crystal; symmetry; case; experiment; theory; remark; result
HfGeSi2O8; Immm; -; -; r2SCAN; -; orientationally averaged effective hole mass (harmonic average) 1.514 m₀
K2Zn6O7; P42/mnm; -2.4% biaxial strain in the (001) plane, other dimensions held; -; r2SCAN; -; me* 0.29 m₀
NiAl7; I4/mmm; +3.6% (001) biaxial strain; -; PET-OMAD-S (machine-learned potential); -; "strain energy 17.67 meV per atom; average of the two in-plane principal stresses (tension taken as positive) 4.662 GPa"
VPtS2Se2; P-3m1; -; -; vdW-DF-cx; -; net magnetic moment μ 0.2 Bohr magnetons per atom
wurtzite CuCl; -; -; CuCl (phase not stated): band gap = 3.4 eV (4.2 K, direct, at liquid helium temperature); GW (G₀W₀@PBE); -; calculated VBM–CBM gap 1.7 eV
Sr3Co2Ga6; Immm; -; -; PBE; -; highest spin moment of any atom 0.630 μB
hexagonal TaSi2; -; -; -; RPBE; -; D(E) averaged from about 0.2 eV below to about 0.2 eV above EF 0.363 states/eV per atom
TaB2; P63/mmc; -; -; LDA (VWN); doubtful; D(E) averaged from about 0.4 eV below to about 0.4 eV above EF 0.096 states/eV per atom
ThB6; Pm-3m; -1.6% biaxial strain in the (001) plane; -; MACE-MPA-0 (machine-learned potential); -; frequency of the lowest Γ-point optical mode (negative values denote imaginary frequencies) 150.0 cm⁻¹
α-BiFeO3; -; at a pressure of 2.5 GPa; BiFeO3 (R3c) at ambient pressure: ordered moment = 3.8 μB (for Fe, approximate); PBEsol; -; highest spin moment of any atom 3.355 μB
GeSiO4; P321; -; -; PET-OMat-S (machine-learned potential); -; volume 17 Å3/atom
Cr2SO6; P42/mnm; -; -; PBE+U; -; net magnetic moment μ 0.0 Bohr magnetons per atom
Hf2CrN3; P-3m1; +3% (0001) biaxial strain; -; PBE; doubtful; degree of spin polarisation around EF -3.14 %
PbSi4Ge5; I-4m2; -1% (001) biaxial strain; -; r2SCAN; -; strain component in the direction normal to (001) 0.713 %
Sn4S5Se3; P3m1; +2% (0001) biaxial strain; -; PBE+D3(BJ); -; me* 0.34 m₀
AuHg; P63/mmc; -; -; PET-OMat-S (machine-learned potential); -; "single-crystal elastic constant C11 56.23 GPa; single-crystal elastic constant C12 61.93 GPa; single-crystal elastic constant C13 40.00 GPa; single-crystal elastic constant C33 144.7 GPa; single-crystal elastic constant C44 14.27 GPa"
InGa6AlN8; Cm; -; -; LAK; -; me* 0.21 m₀
Al3Nb3As8; P-6; -; -; PET-OMat-S (machine-learned potential); without LO-TO splitting; highest phonon wavenumber at q = 0 (without LO–TO splitting) 346 cm⁻¹
Sn3Ge2SiN8; Pm; -; -; r2SCAN; -; volume 14 Å3/atom
HfSnSe4; P-4m2; at a pressure of 0.5 GPa; -; PBE; -; calculated VBM–CBM gap 0.0 eV
TaNbRu2; P4/mmm; -1.6% (001) biaxial strain; -; PBEsol; -; "a-axis length 2.983 Å; length of lattice vector c 6.913 Å; D_calc 12.85 g/cm³; average nearest-neighbor distance ⟨dNN⟩ 2.693 Å; shortest center-to-vertex distance in the Ru coordination polyhedron 2.659 Å; longest Ru–X distance (X = first-shell neighbor) 3.237 Å"
tetragonal PbTiO3; P4mm; +2.4% biaxial strain in the (100) plane; -; PBE0; -; calculated VBM–CBM gap 4.0 eV
WPI; -; sheet, on the lattice of WPBr; -; PBEsol; without LO-TO splitting; highest phonon wavenumber at q = 0 (without LO–TO splitting) 312 cm⁻¹
21R-SiC; -; (0001) biaxial strain, ε∥ = +1.6%, ε⊥ = 0; unstrained SiC (21R, R3m): band gap = 2.86 eV (exciton energy gap, at 4.2 or 6 K); PBEsol+D3(BJ); -; calculated VBM–CBM gap 1.7 eV
w-BN; P63mc; -1.5% biaxial strain in the (0001) plane; unstrained BN (phase not stated): band gap = 5.9 eV (298 K); PBE; -; calculated VBM–CBM gap 5.1 eV
HfZrGeSiO8; I-4; -0.8% (001) biaxial strain; -; PBE; -; strain component in the direction normal to (001) 0.747 %
Li2NbBiO6; R-3; (0001) biaxial strain, ε∥ = +2.25%, ε⊥ = 0; -; PBE; -; "average nearest-neighbor distance ⟨dNN⟩ 2.028 Å; shortest center-to-vertex distance in the O coordination polyhedron 2.008 Å; longest O–X distance (X = first-shell neighbor) 2.162 Å"
Hf3ZrS6Se2; Cm; +2.4% (100) biaxial strain; -; MACE-MPA-0+D3(BJ) (machine-learned potential); -; "strain energy 12.31 meV per atom; average of the two in-plane principal stresses (tension taken as positive) 3.488 GPa"
Cs3IBr2; P-6m2; -; -; LDA; -; θD^el 102.9 K
ScYAlInO6; R3; -; -; SevenNet-0 (machine-learned potential); -; "isotropic shear modulus μ (Hill approximation) 60.70 GPa; aggregate Young's modulus Y (VRH) 157.4 GPa; single-crystal elastic constant C11 261.0 GPa; single-crystal elastic constant C12 102.7 GPa; single-crystal elastic constant C13 63.86 GPa; single-crystal elastic constant C33 196.3 GPa"
zinc-blende InP; -; -; volume = 25.41 Å³/atom (diffraction); PW91; -; volume 26 Å3/atom
Ga3AlN4; R3m; -; -; PBEsol; -; orientationally averaged effective hole mass (harmonic average) 0.457 m₀